First-principles data

compound  symmetry  case  method  volume [Å³/atom]  expt.
anyuiite (Pb2Au)  -  -  SevenNet-l3i5 (machine-learned potential)  27.0  volume = 25.13 Å³/atom (diffraction)
rhombohedral ordered Ge0.2Si0.8  R3m, no. 160  +2% uniaxial strain along [0001]  SevenNet-0 (machine-learned potential)  21.2  -
tetragonal HgCs2F4  I4/mmm, no. 139  at 2 GPa  PBEsol  21.0  -
half-Heusler yttrium platinum bismuthide  -  -4.5% biaxial strain in the (111) plane  PET-OMat-S (machine-learned potential)  24.3  -
trigonal InSc2N3  P-3m1, no. 164  +2% uniaxial strain along [0001]  r2SCAN  11.9  -
trigonal CuGe2SnO5  P3m1, no. 156  +0.5% biaxial strain in the (0001) plane  rev-vdW-DF2  14.8  -
orthorhombic AgPtCoRu  Pmmm, no. 47  at 1.5 GPa  MACE-MPA-0 (machine-learned potential)  14.4  -
rhombohedral Mn4NaO8  R-3m, no. 166  -  PET-OMat-S (machine-learned potential)  13.3  -